[r²SCAN] NaIrPb (space group P4/nmm): magnetic moment per atom = 0.00 μB per atom
[r2SCAN+rVV10] rubidium germanium bromide (space group I4/mcm): calculated minimum direct energy gap = 0.61 eV
[PBE] Ba2NCl (space group R-3m): mean atomic volume = 28.2 A^3/atom
[r2SCAN with spin-orbit coupling] AgPbSF (space group P4bm): valley splitting at the valence band maximum (r2SCAN) = 0.000 meV
[r2SCAN+rVV10] cesium lead tribromide (space group Cmcm): mean atomic volume = 37.2 A^3/atom [measured: CsPbBr3 (Pnma): volume = 39.83 Å³/atom (diffraction)]
[r²SCAN] Cs2Ag2F13 (space group C2): mean atomic volume = 18.3 A^3/atom
[rev-vdW-DF2] LiDFP (space group C2/m): calculated smallest direct bandgap minus fundamental bandgap of an isolated layer = 0.00 eV, isolated-layer ionization energy IE (work function if metallic) = 8.21 eV, vacuum level difference across the freestanding monolayer = 0.00 eV, calculated Eg(monolayer) − Eg(bulk) = 0.24 eV, total magnetic moment per area of an isolated single layer = 0 μB per nm²
[r²SCAN] Ca3GeN (space group Pm-3m): mean atomic volume = 22.0 A^3/atom [measured: volume = 21.53 Å³/atom (diffraction)]
[r²SCAN] SrAuGa2Si (space group I4mm): magnetic moment per atom = 0.00 μB per atom
[r2SCAN+D4] As3PTeS4 (space group P-1): mean atomic volume = 27.2 A^3/atom
[r²SCAN] NiIr5P (space group P4/mmm): mean atomic volume = 14.0 A^3/atom
[HSE06] Sr2Lu2S5 (space group Amm2): calculated E_gap = 1.44 eV
[r²SCAN] ErAsTe (space group Pnma): energy required to release solid Te = 0.37 eV atom⁻¹
[HSE06 with spin-orbit coupling] PbSn2Br6 (space group C2/m): difference between the direct and fundamental band gaps (HSE06+SOC) = 0.22 eV, HSE06 band gap reduction due to spin-orbit coupling = 0.25 eV
[r²SCAN] (100) ordered CuIn0.5Ga0.5Te2 surface (space group I-4): surface energy per unit area = 0.57 J/m2
[r²SCAN] Tl2TiCl6 (space group Fm-3m): mean atomic volume = 26.6 A^3/atom
[r2SCAN+U+rVV10] TiBr2F (space group Immm): mean atomic volume = 23.2 A^3/atom
[r²SCAN] Sc2MgGe2 (space group P4/mbm): magnetic moment per atom = 0.00 μB per atom
[r²SCAN] LaCuSi (space group P63/mmc): magnetic moment per atom = 0.00 μB per atom
[LDA] LaCuGa (space group Pnma): ΔHf = -0.47 eV atom⁻¹
[r2SCAN+rVV10] beryllium fluoride (space group I-43m): mean atomic volume = 15.3 A^3/atom [measured: volume = 17.24 Å³/atom (diffraction)]
[r²SCAN] CsCuF4 (space group P4/mmm): magnetic moment per atom = 0.00 μB per atom
[r²SCAN] B2 LuIr: ΔHf = -1.01 eV atom⁻¹ [measured: formation enthalpy = -171 kJ/mol (298 K, high temperature calorimetry)]
[r²SCAN] Cs2Pb2S3 (space group R-3m): D_calc = 4.36 g/cm³, cohesive energy per atom = 3.15 eV atom⁻¹